Computed values

Li2O2 (lithium peroxide) (Cmce) / r2SCAN meta-GGA / linear pressure coefficient of Eg 37.7 meV/GPa / theoretical dE_g/d ln V -2.34 eV / theoretical direct band gap deformation potential ∂Eg,dir/∂ln V -1.80 eV / bulk modulus 62.1 GPa [measured: Li2O2 (P63/mmc): bulk modulus 94.77 GPa (powder, synchrotron XRD in a diamond anvil cell to 57 GPa)]
Ba2AuIn4Ge3 (P-4m2) / r2SCAN meta-GGA / nearest-neighbour In–Ge distance 2.75 angstrom / nearest-neighbour Au–In distance 2.80 angstrom / nearest-neighbour Ba–Au distance 3.59 angstrom
YPTe (Pnma) / r2SCAN meta-GGA / average partial charge on yttrium by Bader partitioning 1.81 e / average partial charge on phosphorus by Bader partitioning -0.65 e / average partial charge on tellurium by Bader partitioning -1.15 e
Y7ScO12 (C2/c) / r2SCAN meta-GGA / n(Y 4d) per atom summed over filled states 1.2 / occupied Y 4d band centre relative to the VBM -1.95 eV / n(Sc 3d) per atom summed over filled states 1.1 / occupied Sc 3d band centre relative to the VBM -1.88 eV / n(O 2p) per atom summed over filled states 4.9 / occupied O 2p band centre relative to the VBM -1.39 eV
Sr2CaNpO6 (P2_1/c) / r2SCAN shifted to the HSE06 gap / n(0) 1.91 / high-frequency dielectric constant 3.66 / optical constant n at 589 nm 1.95 / birefringence in the long-wavelength limit 0.016 / birefringence at 589 nm 0.016 / Abbe value 38
RaNiH6 (R-3m) / r2SCAN meta-GGA / energy separation between the two highest valence bands 0.20 eV
HfGeAs (P4/nmm) / r2SCAN meta-GGA / unscreened plasma frequency 5.21 eV / r.m.s. Fermi speed 7.84 ×10⁵ m/s / ρ0λ product 15.3 ×10⁻¹⁶ Ω m² / ωp,min 2.70 eV / largest principal value of ωp 6.09 eV / ρλ product along the best axis 11.5 ×10⁻¹⁶ Ω m²
CaIrAl2 (Cmcm) / r2SCAN meta-GGA / unscreened Drude plasma energy 4.66 eV / minimum unscreened plasma energy over polarizations 2.13 eV / energy of the lowest plasmon mode 14.63 eV / plasmonic quality factor −ε1/ε2 at 633 nm 0.92 / opaque-surface solar absorptance α_sol 41 % / visible light transmittance of a 10 nm film 47 %